Computed values

Crystal & Space group & Case & measured & Theory & Remark & Result \\
\hline
Au1 Cu1 Sn8 & No. 21 & - & - & GGA-PBE & - & density of states within about 0.4 eV of the Fermi level 0.415 states/eV per atom \\
Sb2 Te3 & No. 62 & 2D sheet, 2-layer slab & - & PBE+D4 & - & cleavage energy 0.5 J/m² \\
tetragonal PbTiO$_3$ & - & - & - & SCAN & doubtful: it relaxed to a cell whose proportions differ from the given one's by over 8% & calculated widest gap near the Fermi level 2.025 eV; calculated gap between filled and empty levels 2.025 eV \\
Ge2 Sb1 Te5 Y1 & No. 156 & point defect V$_{Te}^{×}$ (next to 6 Ge), calculated in a cell of 36 atoms & - & rev-vdW-DF2 & - & mean outward shift of the defect site's first shell of neighbours -0.092 Å; largest shift of a host atom 0.179 Å \\
ZrO2 & C2/m & (100) surface, 19.0 Å film & ZrO2 (phase not stated): electron affinity = 2.5 eV & r²SCAN & - & electron affinity 2.5 eV \\
Cs1 Er1 Se4 & No. 125 & - & - & MACE-MPA-0 (machine-learned potential) & not the ground state & formation energy -1.2 eV per atom \\
Al5 As3 Ga1 P3 & No. 8 & - & - & GGA-PBEsol & - & volume 22 Å³ per atom \\
Ba1 Te3 Ti1 & No. 194 & - & - & r²SCAN & - & density of states within about 0.4 eV of the Fermi level 0.385 states/eV per atom \\
rutile VO2 & P42/mnm & - & formation enthalpy = -713 kJ/mol (tetragonal) & RPBE & doubtful: it includes the strain energy of another functional's geometry & formation energy -2.1 eV per atom \\
Al1 Ga5 Ru6 & No. 47 & - & - & BLYP & - & density of states within about 0.4 eV of the Fermi level 0.796 states/eV per atom \\
Ir1 Si1 Ta1 & No. 62 & - & a = 6.381, b = 3.787, c = 7.268 Å (diffraction, on the paper's own axes) & GGA-PBE & - & lattice constant a 6.426 Å; lattice constant b 3.811 Å; lattice constant c 7.327 Å; density 14.85 g/cm³; mean distance to the nearest neighbour 2.498 Å; shortest distance between two atoms 2.410 Å \\
Al1 In1 O3 & No. 194 & (10-10) surface, 8.5 Å thick layer & - & PBE0@PBE & - & calculated smallest direct gap 3.879 eV \\